Benchmark for CsBiGeS4 (P21/c)

Volume
- calculated, r2SCANh: 29.8 Å³/atom
- calculated, revPBE: 34.13 Å³/atom
- calculated, PBE0: 30.49 Å³/atom
- calculated, r²SCAN: 29.73 Å³/atom
- calculated, BLYP: 35.44 Å³/atom
- calculated, LDA: 26.66 Å³/atom
- calculated, PBE+D3: 28.15 Å³/atom
- calculated, HSEsol: 28.4 Å³/atom
- calculated, GGA-PBEsol: 28.03 Å³/atom
- calculated, r2SCAN-L: 29.32 Å³/atom
- calculated, GGA-PBE: 30.73 Å³/atom
- calculated, r2SCAN+D4: 28.81 Å³/atom
- calculated, vdW-DF3-opt2: 28.06 Å³/atom
- calculated, HSE: 30.55 Å³/atom
- expt.: 28.72 Å³/atom (153 K, diffraction)